Calculated properties

Calculations on rhombohedral AuCrS2 in R-3m (ε_biax = +1% in the (10-10) plane) with r²SCAN50 yield a calculated bandgap energy of 4.5 eV.

With hybrid DFT (HSE06), we obtain for tetragonal FePt (iron platinum) in P4/nmm (remark: doubtful: it relaxed to a cell whose proportions differ from the given one's by over 8%) a magnetic moment per atom of 1.8 Bohr magnetons per atom. As measured, FePt (P4/mmm) has a saturation moment per atom of 1.7 μB (magnetization).

Calculations on Mo2WSe6 in Cm (at 0.5 GPa) with rVV10 yield an atomic volume of 21 Å³ per atom.

Calculations on cubic TiAgNiAl in F-43m (in the TiRhNiAl lattice) with HSE12s yield a magnetic moment per atom of 0.1 Bohr magnetons per atom.

With DFT-PBEsol, we obtain for triclinic NaAgHgGeSSe3 in P1 (ε_biax = -2% in the (010) plane) an atomic volume of 25 Å³ per atom.

Calculations on tetragonal AuAlI4 in I-4 with hybrid DFT (HSE06) yield a C13 of 5.64 GPa, a C33 of 13.68 GPa, a C44 of 7.02 GPa, a polycrystalline Poisson's ratio ν (Hill average) of 0.203, an isotropic aggregate V_P of 1.549 km s⁻¹ and a shear sound speed (polycrystalline) of 0.945 km s⁻¹.

Calculations on tetragonal Y2Ta2GeSi in P4mm with DFT-PBEsol yield a minimum optical phonon frequency ω_min at the Γ point (imaginary modes negative) of 116.0 cm^-1, a phonon-limited basal-plane resistivity at 300 K of 61.53 micro-ohm cm, a ρ_ph(300 K) along c of 76.09 micro-ohm cm, an e-ph coupling constant of 0.467 and a conduction-electron mean free path at 300 K of 2.852 nm.

With optB88-vdW, we obtain for hexagonal TiPdGe in P-62m an electronic density of states near the Fermi level (within about 0.2 eV) of 0.555 states/eV per atom.

With PBE0, we obtain for cubic KYRuH6 in F-43m a polycrystalline Poisson's ratio ν (Hill average) of 0.280, an isotropic aggregate V_P of 5.147 km s⁻¹, a shear sound speed (polycrystalline) of 2.846 km s⁻¹ and a Θ_D (elastic) of 428.9 K.

Calculations on rhombohedral CaAl2B2O7 in R32 with DFT-PBEsol yield a bulk modulus K of 102 GPa.

With DFT (r2SCAN), we obtain for cubic YGaF6 in Fm-3m (ε_biax = -1% in the (001) plane) a volumetric mass density of 3.455 g/cm^3, an average nearest-neighbour interatomic distance of 1.909 Å, a shortest bond length from Y to its first coordination sphere of 2.147 Å, a largest Y–ligand distance in the first coordination shell of 2.172 Å and a strain component in the direction normal to (001) of 0.201 %.

With DFT (r2SCAN), we obtain for hexagonal TiHf2B6 in P6/mmm a phonon-limited basal-plane resistivity at 300 K of 5.617 micro-ohm cm, a ρ_ph(300 K) along c of 6.841 micro-ohm cm, an e-ph coupling constant of 0.126 and a conduction-electron mean free path at 300 K of 39.78 nm.

Calculations on β-moly disilicide in P6222 (ε_biax = +2.4% in the (10-10) plane, all other strains zero) with BEEF-vdW (remark: without LO-TO splitting) yield a highest Γ-point phonon frequency of 377 cm^-1. Experimentally, unstrained MoSi2 (I4/mmm) has a highest zone-centre phonon of 440 cm⁻¹ (Raman scattering).

With hybrid DFT (HSE06), we obtain for orthorhombic HfPd5 in Cmmm an electronic density of states near the Fermi level (within about 0.2 eV) of 0.218 states/eV per atom.

Calculations on AsTaO4 in I41/a with GW (G0W0@HSE06) yield a calculated bandgap energy of 3.1 eV.

With DFT (r2SCAN), we obtain for rhombohedral PdPbF6 in R-3 (ε_biax = -1% in the (0001) plane) a minimum optical phonon frequency ω_min at the Γ point (imaginary modes negative) of 86.13 cm^-1, a direction-averaged optical dielectric constant of 3.529 and a n_∞ (orientational average) of 1.879.

With LDA+U, we obtain for trigonal Mg3Mn2HgTe6 in P3m1 (remark: not the ground state) an electron effective mass of 0.12 mₑ.

With r²SCAN+rVV10, we obtain for monoclinic Pd2Sn2Se5S in Cm a hole effective mass m_h* harmonically averaged over directions of 1.300 mₑ, a maximum phonon frequency at Γ (simulation cell) of 344.5 cm^-1 and an energy of mixing ΔE_mix (reference states: PdSnSe3 and PdSnS3, both in space group C2/m) of -2.578 meV per atom.

With DFT (r2SCAN), we obtain for orthorhombic YRhC2 in Amm2 (+1% axial strain in the [010] direction) (remark: doubtful) an average Fermi velocity of 3.727 10⁵ m/s.

With DFT (r2SCAN), we obtain for anatase hafnium(IV) oxide (remark: doubtful: two programs disagree under PBEsol) a directionally averaged lattice thermal conductivity κ_L at 300 K of 18.81 W/mK, a phonon thermal conductivity perpendicular to the c-axis at 300 K of 23.25 W/mK, a κ_ph ∥ c at 300 K of 9.930 W/mK and a κ_l,avg (300 K, no isotope scattering) of 18.89 W/mK. In the lab, HfO2 (monoclinic, P21/c) shows a thermal conductivity of 1.14 W/(m K). In the lab, HfO2 (phase not stated) shows a thermal conductivity of 1.73 W/(m K) (ceramic).

With DFT-PBEsol, we obtain for triclinic Ag2AlInSeS3 in P1 an enthalpy of formation of -0.6 eV per atom.

With DFT (r2SCAN), we obtain for tetragonal Zn2GeTe4 in I-42m (+0.75% axial strain in the [100] direction) a minimum optical phonon frequency ω_min at the Γ point (imaginary modes negative) of 56.66 cm^-1.

Calculations on tetragonal La2Zn2AsSbO2 in P4mm (ε_biax = +1.6% in the (001) plane) with AM05 yield an E(ε) − E(0) of 4.285 meV per atom and an average of the two in-plane principal stresses (tension taken as positive) of 2.219 GPa.

With DFT (r2SCAN), we obtain for orthorhombic RbNa2H3 in Immm (remark: without LO-TO splitting) a highest Γ-point phonon frequency of 909 cm^-1.